First-principles data

rev-vdW-DF2 run on monoclinic MoBr4 (C2/m) (remark: open d shells are described poorly without a U) finished: volume = 27.3 Å³/atom
rev-vdW-DF2 run on CdCl2-type CoCl2 (remark: open d shells are described poorly without a U) finished: volume = 20.4 Å³/atom; vs lab value: volume = 21.09 Å³/atom (diffraction)
rev-vdW-DF2 run on HfZn22 (Fd-3m) finished: volume = 15.0 Å³/atom
rev-vdW-DF2 run on ε-TiO finished: volume = 10.3 Å³/atom; vs lab value: TiO (Fm-3m): volume = 9.89 Å³/atom (diffraction)
rev-vdW-DF2 run on anti-NiAs-type NbN finished: volume = 10.6 Å³/atom; vs lab value: volume = 10.55 Å³/atom (diffraction)